compound, symmetry, case, theory, remark, result, measured
BaCa4Bi2O2, Pmm2, -, MACE-MPA-0 (machine-learned potential), -, Debye temperature Θ_D from the average sound velocity 229.0 K, -
Au3Cu3Hf3Ti2Zr, "Cmm2, no. 35", under uniaxial strain of +2.4% in the [001] direction, DFT-HSE06, -, V/N 17.5 Å³/atom, -
Sr2BaPbTe4, P2/m, -, DFT-r2SCAN, -, formation enthalpy -1.65 eV/atom, -
Mo2SSe2Te, "P3m1, no. 156", -, rVV10, -, mean density of states in a window of roughly ±0.2 eV centred on E_F 0.490 states/eV per atom, -
STi, "P6_3/mmc, no. 194", under biaxial strain of -0.8% in the (10-10) plane, HISS, -, V/N 14.2 Å³/atom, unstrained STi (P63/mmc): volume 15.18 Å³/atom (diffraction)
BaMgO2, "P4/nmm, no. 129", -, DFT (LDA), doubtful, hole eff. mass (directional harmonic avg.) 1.507 m0, -
HfSi4Ti2W, "Pmm2, no. 25", -, DFT-PBEsol, -, mean density of states in a window of roughly ±0.2 eV centred on E_F 0.532 states/eV per atom; modulus of rigidity (Hill average) 73.06 GPa; Young's modulus E in the Hill approximation 189.8 GPa; Poisson's ratio from the Hill-averaged bulk and shear moduli 0.299; longitudinal acoustic velocity (polycrystalline average) 5.739 km/s; transverse acoustic velocity v_T in polycrystalline form 3.072 km/s, -
ZnCdCl4, P2221, -, DD-RSH-CAM, -, calculated min. direct gap 6.879 eV, -